Calculated properties

Crystal, Symmetry, Case, Theory, Remark, Result, experimental value
Be6CdHgTe8, #216, -, MACE-MPA-0 (machine-learned potential), -, shear modulus (Hill average) 30.64 GPa; Young's modulus (Hill average) 78.75 GPa; elastic constant C11 89.08 GPa; elastic constant C12 47.02 GPa; elastic constant C44 39.44 GPa; Poisson's ratio (Hill average) 0.285, -
Mo2ZnC, #160, -, r2SCAN, -, density of states within about 0.2 eV of the Fermi level 0.556 states/eV per atom; mean Fermi velocity 4.147 10⁵ m/s, -
C6H22F4N2Sn, P-1, -, PET-MAD-S 1.6+D3(BJ) (machine-learned potential), -, lowest optical phonon at the zone centre (negative if imaginary) 53.92 cm⁻¹, -
PbPtO3, Cmcm, -, HSE06, -, density 11.43 g/cm³; mean distance to the nearest neighbour 2.101 Å; lattice constant a 3.200 Å; lattice constant b 10.87 Å; lattice constant c 7.522 Å; mean distance from the Pb site to its 8 nearest neighbours 2.636 Å, -
C22H17N, #5, -, r²SCAN+D3(BJ)-ATM, -, volume 9.4 Å³ per atom, "volume = 9.67 Å³/atom (133 K, diffraction)"
MnCdGe2As4, #82, -, LDA, -, magnetic moment 0.61 μB per atom, -
ordered InP0.25Sb0.75, #160, -, LDA, -, density of states within about 0.2 eV of the Fermi level 0.053 states/eV per atom, -
WPt2Co, #63, at 4 GPa, r²SCAN+rVV10, -, density of states within about 0.2 eV of the Fermi level 0.834 states/eV per atom; spin polarisation near the Fermi level -9.96 %; largest spin moment on one atom 1.763 μB, -
W2MoSiC4, P3m1, -3% biaxial strain in the (0001) plane, r²SCAN-L, -, density of states within about 0.4 eV of the Fermi level 0.484 states/eV per atom, -
CaGa2Se2Te2, #66, +3.6% biaxial strain in the (001) plane, PBEsol, -, calculated band gap 0.88 eV, -
CSe2, Pnma, -, PET-OMat-S+D3(BJ) (machine-learned potential), -, volume 28.6 Å³ per atom, -
AuIn2, #225, +3.6% shear strain between [001] and [110], PBEsol, doubtful, energy relative to the unstrained cell 1.493 meV/atom, -